DFT results

GFN1-xTB (tight binding) predicts that Ge2Sn5C (Pmm2) (remark: doubtful: it relaxed to a cell whose proportions differ from the given one's by over 8%; without LO-TO splitting) has a highest Γ-point phonon frequency of 480 cm-1. MS2 predicts that SrCoO6Br (P312) (remark: doubtful) has a hole eff. mass (directional harmonic avg.) of 6.553 mₑ. DFT-PBEsol predicts that the Pt-Ga-Ag-Zn compound PtGaAgZn (P4mm) (remark: without LO-TO splitting) has a highest Γ-point phonon frequency of 190 cm-1. PET-MAD-S 1.6 (machine-learned potential) predicts that the Ba-Ga compound Ba2Ga (I4/mcm) has an E_form of -0.3 eV/atom. DFT (LDA) gives Y3Ru2Ni (P4/mmm) a density of states within about 0.2 eV of the Fermi energy of 0.393 states/eV per atom. DFT-HSE06 gives the Sr-Pt-Sn compound Sr2Pt3Sn (R-3m) a density of states within about 0.2 eV of the Fermi energy of 0.397 states/eV per atom. SevenNet-l3i5 (machine-learned potential) predicts that the Mg-Ta-Nb-Pt compound Mg3TaNb2Pt6 (Cmmm) has a polycrystalline transverse sound velocity of 1.789 km s⁻¹ and a Debye temperature derived from elastic moduli of 234.6 K. DFT-HSE06 gives the La-Mg-Ga compound La4Mg3Ga (R-3m) a cell volume per atom of 30 Å³ per atom. optB88-vdW gives LaZnGe (P-6m2) a cell volume per atom of 24 Å³ per atom. DFT-r2SCAN predicts that Al2Se3 (aluminum selenide) (Imm2) has a Debye temperature derived from elastic moduli of 266.9 K. DFT-PBEsol gives Sr2Cu2MgO2Se2 (I4/mmm) a stiffness matrix element C13 of 45.79 GPa, a stiffness matrix element C33 of 104.1 GPa, a stiffness matrix element C44 of 28.78 GPa, a Voigt-Reuss-Hill Poisson ratio ν_VRH of 0.277, a vL (polycrystal) of 4.830 km s⁻¹ and a polycrystalline transverse sound velocity of 2.681 km s⁻¹. revTPSS predicts that the Sc-Ru-Ir compound Sc4RuIr3 (Im-3m) (remark: doubtful: it includes the strain energy of another functional's geometry) has an E_form of -0.9 eV/atom. As measured, AgTlSe2 (P-31m) has a volume of 28.01 Å³/atom (diffraction). DFT (LDA) gives chalcopyrite AgTlSe2 a cell volume per atom of 28 Å³ per atom. BEEF-vdW predicts that GaBrI2 (Cm) (remark: without LO-TO splitting) has a highest Γ-point phonon frequency of 284 cm-1. PET-OMat-S (machine-learned potential) gives Ga3NAs2 (P3m1) a cell volume per atom of 20 Å³ per atom. DFT-r2SCAN gives Ta7Cr (Cmmm) a density of states within about 0.2 eV of the Fermi energy of 1.232 states/eV per atom.